{"compound": "NbCo2Pt", "space_group": "P4/mmm, tetragonal", "method": "r2SCAN-L", "cell volume per atom [Å^3/atom]": 13.3}
{"compound": "C5H7N11O6", "space_group": "P-1, triclinic", "method": "r2SCAN+D3(BJ)", "cell volume per atom [Å^3/atom]": 9.7, "lab value": "volume = 9.97 Å³/atom (150 K, diffraction)"}
{"compound": "AgGa2S3Cl", "space_group": "Cm", "method": "r2SCAN", "cell volume per atom [Å^3/atom]": 23.4}
{"compound": "Ba4Au4AsPBi2", "space_group": "P-6m2, hexagonal", "method": "PBEsol", "cell volume per atom [Å^3/atom]": 28.8}